GGA-PBEsol run on Sc2TaNbO8 (Pnc2), +2.4% biaxial strain in the (001) plane, other dimensions held (remark: doubtful: the result may have an error that comes from the set-up or the analysis) finished: me* = 1.16 m_0
rVV10 run on C14H8Se2 (P21/c), +1% biaxial strain in the (100) plane finished: mean atomic volume = 11.6 Å3/atom; vs experimental value: unstrained C14H8Se2 (P21/c): volume = 12.07 Å³/atom (298 K, diffraction)
HSE06 hybrid DFT run on Hf4MnGa (P4/mcc) finished: computed band gap = 0.00 eV
r2SCAN meta-GGA run on SrZn2YTe4 (P2/m) finished: mean atomic volume = 29.8 Å3/atom